Within DFT-PBEsol, YPd2Al3 (space group P6/mmm) (on the lattice of UPd2Al3) is found to have a single-crystal elastic constant C33 of 264.1 GPa, a single-crystal elastic constant C44 of 72.82 GPa, an isotropic Poisson ratio (VRH) of 0.263, a longitudinal wave speed cL in a polycrystal of 6.004 km/s, a transverse sound velocity vt of the polycrystalline aggregate of 3.406 km/s and a Debye temperature derived from elastic moduli of 437.9 K.
Within DFT (LDA), Ag2HfCl6 (space group No. 148) is found to have a single-crystal elastic constant C33 of 50.45 GPa, a single-crystal elastic constant C44 of 9.65 GPa, an isotropic Poisson ratio (VRH) of 0.359, a longitudinal wave speed cL in a polycrystal of 3.075 km/s, a transverse sound velocity vt of the polycrystalline aggregate of 1.440 km/s and a Debye temperature derived from elastic moduli of 172.4 K.
Pd5Ag2Se (space group No. 107) was studied in DFT-PBEsol, where its single-crystal elastic constant C33 equals 243.1 GPa, its single-crystal elastic constant C44 equals 35.90 GPa and its isotropic Poisson ratio (VRH) equals 0.408.
Sc5HfLi4 (space group No. 123) was studied in DFT-r2SCAN, where its single-crystal elastic constant C33 equals 35.53 GPa, its single-crystal elastic constant C44 equals 26.96 GPa, its isotropic Poisson ratio (VRH) equals 0.319, its longitudinal wave speed cL in a polycrystal equals 4.208 km/s, its transverse sound velocity vt of the polycrystalline aggregate equals 2.168 km/s and its Debye temperature derived from elastic moduli equals 258.9 K.
VCrC (space group No. 162) was studied in DFT-PBEsol, where its single-crystal elastic constant C33 equals 468.8 GPa, its single-crystal elastic constant C44 equals 167.2 GPa, its isotropic Poisson ratio (VRH) equals 0.280, its longitudinal wave speed cL in a polycrystal equals 8.763 km/s, its transverse sound velocity vt of the polycrystalline aggregate equals 4.845 km/s and its Debye temperature derived from elastic moduli equals 744.6 K.
Within DFT-r2SCAN, 9R-ZnS (space group R3m) is found to have a single-crystal elastic constant C33 of 149.8 GPa, a single-crystal elastic constant C44 of 30.08 GPa, an isotropic Poisson ratio (VRH) of 0.304, a longitudinal wave speed cL in a polycrystal of 5.514 km/s, a transverse sound velocity vt of the polycrystalline aggregate of 2.928 km/s and a Debye temperature derived from elastic moduli of 361.4 K. As measured, ZnS (F-43m) has a longitudinal speed of sound of 5.398 km/s (295 K, Voigt-Reuss-Hill average of measured elastic constants). As measured, ZnS (phase not stated) has a Poisson's ratio of 0.3. As measured, ZnS (sphalerite, F-43m) has a transverse speed of sound of 2.56 km/s (mean value for mineral). As measured, ZnS (zincblende, F-43m) has a Debye temperature of 315 K.
Within DFT-PBEsol, TlGaF6 (space group No. 148) (in the unit cell of InGaF6) is found to have a single-crystal elastic constant C33 of 76.84 GPa, a single-crystal elastic constant C44 of 44.29 GPa, a longitudinal wave speed cL in a polycrystal of 3.279 km/s, a transverse sound velocity vt of the polycrystalline aggregate of 1.982 km/s and a Debye temperature derived from elastic moduli of 276.1 K.
Ca2Ir4ZnGe3 (space group No. 115) was studied in DFT-PBEsol, where its single-crystal elastic constant C33 equals 211.2 GPa, its single-crystal elastic constant C44 equals 40.15 GPa, its isotropic Poisson ratio (VRH) equals 0.364, its longitudinal wave speed cL in a polycrystal equals 4.410 km/s, its transverse sound velocity vt of the polycrystalline aggregate equals 2.041 km/s and its Debye temperature derived from elastic moduli equals 263.1 K.
Mg3NbAu4 (space group P4/mmm) was studied in DFT-r2SCAN, where its single-crystal elastic constant C33 equals 135.1 GPa, its single-crystal elastic constant C44 equals 73.62 GPa, its isotropic Poisson ratio (VRH) equals 0.325, its longitudinal wave speed cL in a polycrystal equals 3.869 km/s, its transverse sound velocity vt of the polycrystalline aggregate equals 1.972 km/s and its Debye temperature derived from elastic moduli equals 253.9 K.
Ti2V3Rh (space group No. 166) was studied in DFT-HSE06, where its single-crystal elastic constant C33 equals 331.6 GPa, its single-crystal elastic constant C44 equals 97.59 GPa, its isotropic Poisson ratio (VRH) equals 0.316, its longitudinal wave speed cL in a polycrystal equals 6.796 km/s, its transverse sound velocity vt of the polycrystalline aggregate equals 3.525 km/s and its Debye temperature derived from elastic moduli equals 481.0 K.
Within DFT-PBEsol, AgCu2SbTe4 (space group No. 121) is found to have a single-crystal elastic constant C33 of 68.31 GPa, a single-crystal elastic constant C44 of 22.61 GPa, an isotropic Poisson ratio (VRH) of 0.358, a longitudinal wave speed cL in a polycrystal of 3.489 km/s, a transverse sound velocity vt of the polycrystalline aggregate of 1.641 km/s and a Debye temperature derived from elastic moduli of 179.7 K.
RuIn3 (space group No. 136) was studied in BEEF-vdW, where its single-crystal elastic constant C33 equals 98.59 GPa, its single-crystal elastic constant C44 equals 56.64 GPa, its isotropic Poisson ratio (VRH) equals 0.251, its longitudinal wave speed cL in a polycrystal equals 4.170 km/s, its transverse sound velocity vt of the polycrystalline aggregate equals 2.404 km/s and its Debye temperature derived from elastic moduli equals 277.1 K. In experiments on it, the Debye temperature is 258 K (single crystal, calorimetric, specific heat).
NaLiSn2Cl6 (space group No. 146) was studied in DFT-r2SCAN, where its single-crystal elastic constant C33 equals 13.17 GPa, its single-crystal elastic constant C44 equals 5.77 GPa, its isotropic Poisson ratio (VRH) equals 0.300, its longitudinal wave speed cL in a polycrystal equals 2.473 km/s, its transverse sound velocity vt of the polycrystalline aggregate equals 1.322 km/s and its Debye temperature derived from elastic moduli equals 145.4 K.
CaHgGe (space group No. 194) was studied in DFT-PBEsol, where its single-crystal elastic constant C33 equals 60.36 GPa, its single-crystal elastic constant C44 equals 39.71 GPa, its isotropic Poisson ratio (VRH) equals 0.284, its longitudinal wave speed cL in a polycrystal equals 3.774 km/s, its transverse sound velocity vt of the polycrystalline aggregate equals 2.072 km/s and its Debye temperature derived from elastic moduli equals 242.6 K.
Within rVV10, TiNb3S4Se4 (space group No. 156) is found to have a single-crystal elastic constant C33 of 47.32 GPa, a single-crystal elastic constant C44 of 5.02 GPa and an isotropic Poisson ratio (VRH) of 0.310.
Within DFT-HSE06, Cs2LuScS4 (space group No. 166) is found to have a single-crystal elastic constant C33 of 100.3 GPa, a single-crystal elastic constant C44 of 26.74 GPa, an isotropic Poisson ratio (VRH) of 0.242, a longitudinal wave speed cL in a polycrystal of 4.271 km/s, a transverse sound velocity vt of the polycrystalline aggregate of 2.491 km/s and a Debye temperature derived from elastic moduli of 274.4 K.
Cs2AgPbBr5Cl (space group No. 107) was studied in DFT-r2SCAN, where its single-crystal elastic constant C33 equals 44.22 GPa, its single-crystal elastic constant C44 equals 9.65 GPa, its isotropic Poisson ratio (VRH) equals 0.322, its longitudinal wave speed cL in a polycrystal equals 2.905 km/s, its transverse sound velocity vt of the polycrystalline aggregate equals 1.488 km/s and its Debye temperature derived from elastic moduli equals 151.7 K.
Within DFT-r2SCAN, Cs2CuAsCl6 (space group No. 225) is found to have a single-crystal elastic constant C33 of 41.97 GPa, a single-crystal elastic constant C44 of 20.61 GPa, an isotropic Poisson ratio (VRH) of 0.366, a longitudinal wave speed cL in a polycrystal of 3.632 km/s, a transverse sound velocity vt of the polycrystalline aggregate of 1.671 km/s and a Debye temperature derived from elastic moduli of 189.0 K.
Sc3SnO2 (space group No. 194) was studied in DFT-HSE06, where its single-crystal elastic constant C33 equals 222.0 GPa, its single-crystal elastic constant C44 equals 84.85 GPa, its isotropic Poisson ratio (VRH) equals 0.233, its longitudinal wave speed cL in a polycrystal equals 6.657 km/s, its transverse sound velocity vt of the polycrystalline aggregate equals 3.929 km/s and its Debye temperature derived from elastic moduli equals 529.9 K.
Within DFT-PBEsol, CoWAs2 (space group No. 194) is found to have a single-crystal elastic constant C33 of 357.6 GPa, a single-crystal elastic constant C44 of 155.1 GPa, an isotropic Poisson ratio (VRH) of 0.276, a longitudinal wave speed cL in a polycrystal of 5.541 km/s, a transverse sound velocity vt of the polycrystalline aggregate of 3.080 km/s and a Debye temperature derived from elastic moduli of 418.1 K.
Within DFT-HSE06, Ti3Ru2Al (space group No. 123) (in the unit cell of Ti3Cu2Al) is found to have a single-crystal elastic constant C33 of 197.5 GPa, a single-crystal elastic constant C44 of 75.91 GPa, an isotropic Poisson ratio (VRH) of 0.297, a longitudinal wave speed cL in a polycrystal of 6.299 km/s, a transverse sound velocity vt of the polycrystalline aggregate of 3.385 km/s and a Debye temperature derived from elastic moduli of 457.8 K.
Zr2AlC MAX phase (space group No. 194) was studied in DFT-HSE06, where its single-crystal elastic constant C33 equals 248.3 GPa, its single-crystal elastic constant C44 equals 101.4 GPa, its isotropic Poisson ratio (VRH) equals 0.194, its longitudinal wave speed cL in a polycrystal equals 7.159 km/s, its transverse sound velocity vt of the polycrystalline aggregate equals 4.411 km/s and its Debye temperature derived from elastic moduli equals 561.0 K.
Cd2ZnTe3 (space group No. 156) was studied in DFT-r2SCAN, where its single-crystal elastic constant C33 equals 78.66 GPa, its single-crystal elastic constant C44 equals 14.39 GPa, its isotropic Poisson ratio (VRH) equals 0.328, its longitudinal wave speed cL in a polycrystal equals 3.389 km/s, its transverse sound velocity vt of the polycrystalline aggregate equals 1.714 km/s and its Debye temperature derived from elastic moduli equals 178.9 K.
Within SOGGA, In2Al4As5Sb (space group No. 156) is found to have a single-crystal elastic constant C33 of 129.1 GPa, a single-crystal elastic constant C44 of 24.97 GPa, an isotropic Poisson ratio (VRH) of 0.293, a Vickers hardness (empirical model) of 4.648 GPa, a longitudinal wave speed cL in a polycrystal of 4.807 km/s and a transverse sound velocity vt of the polycrystalline aggregate of 2.603 km/s.